Simulation summary

Compound & Symmetry & System & measured & Method & Remark & Highest zone-center phonon frequency [cm⁻¹] \\
\hline
LaRuC2 & Cmcm, #63 & - & - & PET-OMat-S (machine-learned potential) & without LO-TO splitting & 1256 \\
ordered K2Te0.5Se0.5 & P4/mmm, #123 & cell parameters taken from Rb4TeSe & - & HISS+SOC & without LO-TO splitting & 131 \\
Ti3Pt3Ge2Sn & I-4m2 & - & - & PET-OMAD-S (machine-learned potential) & without LO-TO splitting & 276 \\
HfNbMo3 & R3m, #160 & - & - & MACE-MPA-0 (machine-learned potential) & without LO-TO splitting & 225 \\
ZrRh2Au & P4/mmm, #123 & - & - & HSE12s & without LO-TO splitting & 205 \\
VH & Cccm, #66 & - & - & DFT-r2SCAN & without LO-TO splitting & 1617 \\
CdPbAs2 & P-4m2 & - & - & DFT-r2SCAN & without LO-TO splitting & 194 \\
ordered Mg0.25Hg0.25Zn0.5Te & P-4m2, #115 & cell parameters taken from CdHgZn2Te4 & - & SevenNet-l3i5 (machine-learned potential) & without LO-TO splitting & 250 \\
AuInSn & P2/m, #10 & - & - & PET-MAD-S 1.6 (machine-learned potential) & without LO-TO splitting & 156 \\
Sc2S & P-3m1, #164 & uniaxial [1-100] strain of +3.6%, laterally clamped & - & DFT-r2SCAN & without LO-TO splitting & 326 \\
NiCuAg3 & Cm, #8 & at 4 GPa & - & DFT-r2SCAN & without LO-TO splitting & 210 \\
L12-ordered Fe3Pt & - & +3% biaxial (111) strain at constant perpendicular cell length & - & DFT-PBEsol & without LO-TO splitting & 264 \\
ordered BaSi0.5Ge0.5O3 & P21, #4 & - & - & DFT-PBEsol & without LO-TO splitting & 984 \\
LaFe2In2B & P4/mmm & - & - & DFT-r2SCAN & without LO-TO splitting & 491 \\
B20 NiSi & P213, #198 & - & NiSi (Pnma): highest zone-centre phonon = 398 cm⁻¹ (film, Raman scattering at room temperature) & DFT-r2SCAN & without LO-TO splitting & 388 \\
rutile SnO2 & P42/mnm, #136 & +0.8% uniaxial deformation along [110] & unstrained SnO2 (rutile, P42/mnm): highest zone-centre phonon = 777 cm⁻¹ (single crystal, B2g mode) & rigid-ion Morse (force field) & without LO-TO splitting & 849 \\